Simulation summary

We ran PBEsol on Heusler FeCo₂In (+1% [111] uniaxial strain) and found that its calculated band gap is 0.00 eV.

When tetragonal BaSr₂Ru₃O₉ in No. 123 (-1% biaxial strain parallel to (100)) is calculated with PBEsol (remark: doubtful), the density of states within about 0.4 eV of the Fermi level is 0.706 states/eV per atom, the largest spin moment on one atom is 0.875 μB and the energy relative to the unstrained cell is 7.885 meV/atom.

We ran PBEsol on orthorhombic Ta₃Hf₂N₅ in No. 38 and found that its density of states within about 0.2 eV of the Fermi level is 0.457 states/eV per atom.

We ran SevenNet-0 (machine-learned potential) on orthorhombic NaLaZr₂O₆ in No. 25 and found that its lowest optical phonon at the zone centre (negative if imaginary) is 48.23 cm⁻¹.

We ran MACE-MPA-0 (machine-learned potential) on tetragonal RbLaTiO₄ in No. 107 and found that its volume is 17.0 Å³ per atom.

We ran PBEsol on tetragonal La₂BiNiO₆ in No. 123 and found that its formation energy is -2.00 eV per atom.

When wurtzite lithium chloride (+4.5% shear, axes [0001] and [112̄0]) is calculated with LDA, the energy relative to the unstrained cell is 1.198 meV/atom and the shear stress is 0.435 GPa.

When CoCu in R-3m is calculated with PBEsol, the lattice constant a is 2.461 Å, the lattice constant c is 12.44 Å, the density is 9.353 g/cm³ and the mean distance to the nearest neighbour is 2.461 Å.

We ran PBEsol on cubic TiNbCo₄ in No. 216 ((111) plane strained biaxially by +3.6%, remaining dimensions unchanged) and found that its calculated band gap is 0.00 eV.

When rhombohedral Ag₂TaNbO₆ in No. 146 (+3% biaxial strain parallel to (0001)) is calculated with HSE06, the calculated smallest direct gap is 3.547 eV.

When monoclinic MgSnGe₂O₇ in No. 5 (using the CdSnGe₂O₇ cell parameters) is calculated with mBJ, the calculated band gap is 4.16 eV.

In the lab, GaP0.5As0.5 (alloy, F-43m) shows a smallest direct gap of 2.04 eV (polycrystal, 1e+17 carriers per cm³, 300 K, electroreflectance). We ran PBEsol on Ga2PAs in Cm (+3% uniaxial strain along [100], other dimensions held) and found that its calculated smallest direct gap is 0.702 eV.

When hexagonal zinc tin nitride in No. 187 (+1% [11̄00] uniaxial strain) is calculated with PBEsol, the mean transverse strain is -0.361 %.

When trigonal Al₆NP₂As₃ in No. 156 is calculated with LDA, the calculated smallest direct gap is 0.169 eV.

When La3In (Pm-3m) is measured, the band gap is 0 eV (a metal, no gap). We ran rVV10 on Cu3Au-type La₃In and found that its calculated band gap is 0.00 eV.

We ran SevenNet-0 (machine-learned potential) on tetragonal TaNbO₅ in No. 107 and found that its volume is 19.5 Å³ per atom.

In experiments on ZrO2 (monoclinic, P21/c), the smallest direct gap is 5.3 eV (electron energy loss spectroscopy). We ran PBE0@PBE on cubic zirconia in No. 225 and found that its calculated smallest direct gap is 6.346 eV.

We ran r2SCAN on orthorhombic ZrNbAg₂ in No. 38 and found that its volume is 18.6 Å³ per atom.

When rhombohedral FeCoNi₂ in No. 166 (-1.5% biaxial strain parallel to (0001)) is calculated with PBEsol, the density of states within about 0.2 eV of the Fermi level is 1.004 states/eV per atom, the mean Fermi velocity is 3.217 10⁵ m/s, the spin polarisation near the Fermi level is -61.18 %, the largest spin moment on one atom is 2.345 μB, the energy relative to the unstrained cell is 8.208 meV/atom and the mean in-plane stress, positive in tension is -7.779 GPa.

When AgHP2O6 in R32 is calculated with PBEsol, the density is 5.580 g/cm³, the mean distance to the nearest neighbour is 1.766 Å, the lattice constant a is 4.741 Å, the lattice constant c is 12.24 Å and the mean distance from the Ag site to its 3 nearest neighbours is 2.078 Å.

We ran PBEsol on monoclinic GeSi₂O₆ in No. 5 (+1.2% biaxial strain parallel to (001)) and found that its longest distance from Ge to its first shell of neighbours is 1.742 Å and its strain normal to the (001) plane is -0.363 %.

When monoclinic InGaSeTe in No. 8 (-0.5% biaxial strain parallel to (100)) is calculated with MACE-MPA-0 (machine-learned potential), the energy relative to the unstrained cell is 0.382 meV/atom and the mean in-plane stress, positive in tension is -0.470 GPa.

When LaCuGe in P63/mmc (on the lattice of LaCuSn) is calculated with PBEsol, the mean distance to the nearest neighbour is 2.850 Å and the mean distance from the Ge site to its 3 nearest neighbours is 2.620 Å.

When α-Ti in P63/mmc (-1% biaxial strain in the (0001) plane) is calculated with PBEsol, the lowest optical phonon at the zone centre (negative if imaginary) is 119.8 cm⁻¹.

As measured, In0.25Ga0.75N (alloy, P63mc) has a band gap of 2.55 eV (film, 105 nm, 295 K, optical transmission). We ran PBE0@PBE on trigonal ordered In₀.₂₅Ga₀.₇₅N in No. 156 (+0.5% biaxial strain parallel to (0001)) and found that its calculated band gap is 2.27 eV.

When TaC (Fm-3m) is measured, the formation enthalpy is -34.6 kcal/mol (298 K). We ran r2SCAN+rVV10 on hexagonal tantalum carbide in No. 194 (initially wurtzite) and found that its formation energy is -0.57 eV per atom.

We ran GW (G₀W₀@PBE) on tetragonal ordered Zr₀.₅Hf₀.₅O₂ in No. 88 and found that its calculated band gap is 5.89 eV.

When rhombohedral AuAg₃In in No. 160 (-0.75% biaxial strain parallel to (0001)) is calculated with SevenNet-l3i5 (machine-learned potential), the volume is 19.1 Å³ per atom.

When trigonal ordered GaTe₀.₂₅Se₀.₇₅ in No. 156 (+0.75% shear, axes [11̄00] and [0001]) is calculated with LDA (remark: doubtful: the gap is so narrow that the bands may be inverted), the mean electron effective mass is 0.06 electron masses.

We ran PBE on tetragonal SnPbTi₂O₆ in No. 99 and found that its static dielectric constant is 33.6.

When orthorhombic MnWO₃F₂ in No. 63 is calculated with r2SCAN, the largest spin moment on one atom is 4.580 μB.

In the lab, ZrHg3 (Pm-3m) shows a band gap of 0 eV (a metal, no gap). We ran r2SCAN+rVV10 on ZrHg3 in Pm-3m and found that its calculated band gap is 0.00 eV.